compound & symmetry & method & calculated E_gap [eV] & experimental value \\
\hline
In2S3 & R-3c & r²SCAN & 1.00 & In2S3 (β, I41/amd): band gap = 2.1 eV (indirect) \\
BaCu2O2 & #141 & HSE & 2.61 & - \\
Sr4CaO5 & C2/m & r²SCAN & 3.84 & - \\
FeAsSe & #14 & r2SCANh & 1.18 & band gap = 0.6 eV (Arrhenius slope of resistivity) \\